Compound & Symmetry & Theory & Remark & Lowest optical phonon at Γ (negative if imaginary) by r2SCAN [cm⁻¹] & Highest phonon at Γ without the LO shift by r2SCAN [cm⁻¹] & Lowest phonon among the waves that double the cell (negative if imaginary) by r2SCAN [cm⁻¹] & Most imaginary phonon (negative, or 0 if there is none) by r2SCAN [cm⁻¹] & Top of the phonon spectrum by r2SCAN [cm⁻¹] & Mean phonon frequency by r2SCAN [cm⁻¹] & expt. \\
\hline
tetragonal TiW$_4$Si$_3$ & I4/mcm & r2SCAN, harmonic & - & 96 & 482 & 74 & 0 & 484 & 237 & - \\
trigonal BiPa$_2$S$_6$ & P$\bar{3}$ & r2SCAN+rVV10, harmonic & - & 33 & 325 & 24 & 0 & 325 & 180 & - \\
rhombohedral B$_4$CN$_4$ & R$\bar{3}$c & r2SCAN+rVV10, harmonic & - & 42 & 1605 & 29 & 0 & 1636 & 848 & - \\
tetragonal carbon dioxide & P4$_2$/mnm & r2SCAN+rVV10, harmonic & relaxed again to a volume 8% smaller than its try's & 109 & 2366 & 49 & 0 & 2431 & 621 & CO2 (alpha-CO2 (cubic), Pa-3): highest zone-centre phonon = 2344 cm⁻¹ (film, 65 K, infrared transmission spectroscopy) \\